crystal	space group	system	theory	calculated VBM–CBM gap [eV]	measured
tetragonal TaP	I4₁md, tetragonal	-1.6% equibiaxial strain in (001)	DFT-HSE06	0.00	unstrained TaP (I41md): band gap 0 eV (metallic, no gap)
TaCo2Cu	Immm	-	DFT (LDA)	0.00	-
NiO2F2	P-1	-1.2% uniaxial strain along [010]	DFT-r2SCAN	0.99	-
monoclinic K₂NaLiZn₂O₄	Cm, monoclinic	-	r²SCAN+rVV10	2.29	-
BaPbI	R-3m	+3% uniaxial strain along [11-20]	HSE06+D3(BJ)	0.00	-
orthorhombic Ca₂CdO₃	Immm, orthorhombic	-	DFT-PBEsol	0.94	-
fct FePt	-	-	BEEF-vdW	0.00	-
orthorhombic AuSi₂P₃	Imm2, orthorhombic	-	DFT-PBEsol	0.00	-
trigonal ZrSn₂S₃Se₃	P3m1, trigonal	+1.5% uniaxial strain parallel to [112̄0]	r²SCAN+D3(BJ)-ATM	0.81	-
monoclinic Bi₂Sb₂SSeTe₄	Cm, monoclinic	under uniaxial strain of +2% in the [001] direction, other dimensions fixed	DD-r²SCANH	0.69	-
monoclinic RbK₂NaBr₄	P2/m, monoclinic	constrained to the RbK₂NaI₄ lattice	HSE12s	4.90	-
tetragonal Li₂O	P4₂/mnm, tetragonal	under biaxial strain of +3% in the (001) plane, other dimensions fixed	DFT-r2SCAN	3.86	unstrained Li2O (Fm-3m): band gap 8.0 eV (single crystal)
trigonal GaAl₂N₃	P3m1, trigonal	-1% uniaxial strain parallel to [0001]	LDA (VWN)	3.07	GaAl2N3 (alloy, P63mc): band gap 4.87 eV (film, optical transmittance and reflectance)
Zr2P2TeSe	Imm2	-	MS2	0.00	-
Ta2Zr2MoP5	P-6m2	-	DFT-PBEsol	0.00	-
Si5CGe4	I-4m2	at 6 GPa	HSE12s	0.00	-